{"formula": "W2RhAl5", "sg": "P4/mmm, tetragonal", "xc": "GGA-PBEsol", "E_form [eV atom⁻¹]": -0.11}
{"formula": "TiTaCu2", "sg": "P4/mmm, tetragonal", "xc": "PET-OMat-S (machine-learned potential)", "E_form [eV atom⁻¹]": 0.05}
{"formula": "TiNi2Sn", "sg": "Fm-3m, cubic", "lab value": "formation enthalpy -187 kJ/mol (298 K, direct reaction calorimetry)", "xc": "r2SCAN+rVV10", "remark": "doubtful: it includes the strain energy of another functional's geometry", "E_form [eV atom⁻¹]": -0.47}
{"formula": "NiAgRu2", "sg": "I4/mmm", "xc": "PET-OMat-S (machine-learned potential)", "E_form [eV atom⁻¹]": 0.51}
{"formula": "MoTiC2", "sg": "P-3m1, trigonal", "xc": "PET-OMat-S (machine-learned potential)", "E_form [eV atom⁻¹]": -0.23}
{"formula": "TiNbB", "sg": "P3m1", "xc": "PET-MAD-S 1.6 (machine-learned potential)", "E_form [eV atom⁻¹]": -0.32}
{"formula": "WMoGe2Si2", "sg": "P4mm, tetragonal", "xc": "MACE-MPA-0 (machine-learned potential)", "E_form [eV atom⁻¹]": -0.22}
{"formula": "ordered In0.5Al0.5P", "sg": "P3m1, trigonal", "xc": "WC", "E_form [eV atom⁻¹]": -0.37}
{"formula": "ordered Ti0.5Hf0.5C", "sg": "P4/mmm, tetragonal", "xc": "PET-OMAD-S (machine-learned potential)", "E_form [eV atom⁻¹]": -0.90}
{"formula": "ordered Cd0.5Hg0.5Se", "sg": "P-4m2, tetragonal", "xc": "PET-OMAD-S (machine-learned potential)", "E_form [eV atom⁻¹]": -0.38}
{"formula": "TaVMoC2", "sg": "R3m", "xc": "r²SCAN", "E_form [eV atom⁻¹]": -0.47}
{"formula": "ordered Cd0.75Hg0.25S", "sg": "Cm, monoclinic", "xc": "GGA-PBE", "remark": "doubtful: it includes the strain energy of another functional's geometry", "E_form [eV atom⁻¹]": -0.52}
{"formula": "MoSiC2", "sg": "P-4m2, tetragonal", "xc": "GGA-PBE", "E_form [eV atom⁻¹]": 0.40}
{"formula": "GaB3P4", "sg": "P-43m, cubic", "xc": "GGA-PBEsol", "E_form [eV atom⁻¹]": -0.22}
{"formula": "ordered Sc0.5In0.5N", "sg": "R3m, rhombohedral", "xc": "LDA", "remark": "doubtful: it includes the strain energy of another functional's geometry", "E_form [eV atom⁻¹]": -1.10}
{"formula": "RuCu2", "sg": "I4/mmm", "xc": "PW91", "remark": "doubtful: it includes the strain energy of another functional's geometry", "E_form [eV atom⁻¹]": 0.24}
{"formula": "CaGaO", "sg": "P4/nmm, tetragonal", "xc": "SevenNet-l3i5 (machine-learned potential)", "E_form [eV atom⁻¹]": -1.79}
{"formula": "Ta2HfC3", "sg": "I4/mmm, tetragonal", "xc": "MACE-MPA-0 (machine-learned potential)", "E_form [eV atom⁻¹]": -0.81}
{"formula": "antiperovskite K3OI", "xc": "PBEsol+D3(BJ)", "E_form [eV atom⁻¹]": -1.49}
{"formula": "rock-salt hafnium monocarbide", "sg": "Fm-3m, cubic", "lab value": "formation enthalpy -230.3 kJ/mol (B1, 298 K)", "xc": "RPBE", "E_form [eV atom⁻¹]": -1.01}
{"formula": "WGe2Ru", "sg": "Fm-3m", "xc": "GGA-PBE", "E_form [eV atom⁻¹]": 0.20}
{"formula": "TiMoHfC", "sg": "P6_3mc, hexagonal", "xc": "GGA-PBEsol", "E_form [eV atom⁻¹]": -0.30}
{"formula": "ScPb3Se4", "sg": "Pm-3m, cubic", "xc": "GGA-PBE", "E_form [eV atom⁻¹]": -0.68}
{"formula": "SrCd", "sg": "Pm-3m, cubic", "xc": "PBEsol+D3(BJ)", "E_form [eV atom⁻¹]": -0.33}
{"formula": "Sc2InYN4", "sg": "Cmmm, orthorhombic", "xc": "PET-OMat-S (machine-learned potential)", "E_form [eV atom⁻¹]": -1.31}
{"formula": "Au2CuAl", "sg": "I-4m2, tetragonal", "xc": "SevenNet-l3i5 (machine-learned potential)", "E_form [eV atom⁻¹]": -0.23}
{"formula": "magnesium iron hexahydride (Mg2FeH6)", "sg": "Fm-3m, cubic", "lab value": "formation enthalpy -232.2 kJ/mol, or -0.2674 eV/atom", "xc": "r²SCAN", "E_form [eV atom⁻¹]": -0.32}
{"formula": "TiMoN", "sg": "I4_1md, tetragonal", "xc": "optB88-vdW", "E_form [eV atom⁻¹]": -0.96}
{"formula": "InGaBAs3", "sg": "Imm2, orthorhombic", "xc": "GGA-PBEsol", "E_form [eV atom⁻¹]": 0.05}
{"formula": "wurtzite CuI", "sg": "P63mc", "lab value": "CuI (marshite, F-43m): formation enthalpy -67.8 kJ/mol, or -0.351 eV/atom (298 K)", "xc": "PET-OMAD-S (machine-learned potential)", "E_form [eV atom⁻¹]": -0.25}
{"formula": "wurtzite zinc(II) selenide", "lab value": "ZnSe (F-43m): formation enthalpy -163 kJ/mol (298 K)", "xc": "TPSS", "remark": "doubtful: it includes the strain energy of another functional's geometry", "E_form [eV atom⁻¹]": -0.67}
{"formula": "TiAgNiAl", "sg": "P4mm, tetragonal", "xc": "MACE-MPA-0 (machine-learned potential)", "E_form [eV atom⁻¹]": -0.29}